According to HSE, K₃BiS₃ in P2₁3, No. 198 has a computed E_g of 3.41 eV.

According to r²SCAN, the Ba₂Rh₃In(101̄1) surface in R3̄m, No. 166 has a specific surface energy of 0.70 J/m².

According to our DFT code (r2SCAN), WS₂ incorporating 25% MoS₂ and 10^20.62 niobium atoms per cm³, grown at 800 °C with anion share 1 under a hydrogen pressure of 10^−4 bar and subsequently heat-treated at 675 °C (remark: hydrogen from H2 or its compound with the anion, whichever gives it the lower chemical potential) has a log₁₀(p/cm⁻³) of 20.62 and a supersaturation (μ − μ_sat) of 0.0981 eV.

At the r²SCAN level, Li3Ba4SiP2 in R3m shows a ρ of 3.42 g/cm³.

According to learned potential, on a structure that it relaxed and DFT didn't, the TiNb₃S₆(0001) surface in P6₃22, No. 182 has a ΔE_H* (MLFF energy and relaxation, not DFT-relaxed) of -0.35 eV, an OH adsorption energy E_ads by machine-learned force field (MLFF-optimised geometry, not re-optimised with DFT) of -2.26 eV and a MLIP-predicted ΔE_H* − ΔE_OH* on a structure relaxed with the MLIP only of 1.90 eV.

According to VASP (PBEsol), GaAs with 10^20.3 beryllium dopant atoms per cubic centimetre, synthesized at 600 °C with the anion share set to 0.7 has a log₁₀(p/cm⁻³) of 20.30 and a supersaturation (μ − μ_sat) of -0.196 eV.

At the r²SCAN level, the RhPtGe(111) surface in Pnma, No. 62 shows a specific surface energy of 1.63 J/m².

At the r2SCAN+rVV10 level, Ba3Al2Si2H2 in R-3m shows a formation energy of -0.51 eV per atom.

At the r²SCAN level, rock-salt InSe shows a ρ of 6.39 g/cm³, an energy above the convex hull of competing phases of 134 meV atom⁻¹, an atomisation energy per atom of 3.01 eV per atom and a DOS at the Fermi level of 0.51 per eV per atom. Experiment gives InSe (phase not stated) a density of 5560 kg/m³.

According to G0W0 from r2SCAN, antifluorite Li₂O (start: r²SCAN) has a lowest direct QP gap from one-shot GW starting from r2SCAN of 8.72 eV and an offset of the smallest direct gap above the band gap in G0W0 starting from r2SCAN of 0.52 eV.

According to GGA-PBE, ZrGeSb in P4/nmm, No. 129 has a ρ of 7.39 g/cm³, an energy above the convex hull of competing phases of -13 meV atom⁻¹, an atomisation energy per atom of 4.81 eV per atom and a DOS at the Fermi level of 0.34 per eV per atom.

At the r2SCAN+rVV10 level, the (001) surface of TiO₂(B) in C2/m, No. 12 shows a semi-local DFT ionization potential (IP) of 7.51 eV and a depth of the conduction band minimum below the vacuum level in semilocal DFT of 4.29 eV. As measured, TiO2 (P42/mnm) has an ionisation energy of 7.57 eV (single crystal, (001) face, UPS work function plus XPS valence-band edge). As measured, TiO2 (rutile, P42/mnm) has an electron affinity of 4 eV (single crystal, vacuum-reduced n-type, derived using Au work function 4.9 eV, Au Schottky barrier height).

According to HSE, ZrNF in P4/nmm, No. 129 has a computed E_g of 2.74 eV.

At the r²SCAN level, the (331) surface of LiCaPtSb in F-43m shows a specific surface energy of 0.52 J/m².

At the GGA-PBE level, the RbPt₂(111) surface in Fd3̄m, No. 227 shows a specific surface energy of 0.48 J/m².

At the r2SCAN+rVV10 level, zircon-type HfSiO₄ shows a formation energy of -3.51 eV per atom. In experiments on HfSiO4 (I41/amd), the formation enthalpy is -2050 kJ/mol (powder, 298 K, drop solution calorimetry).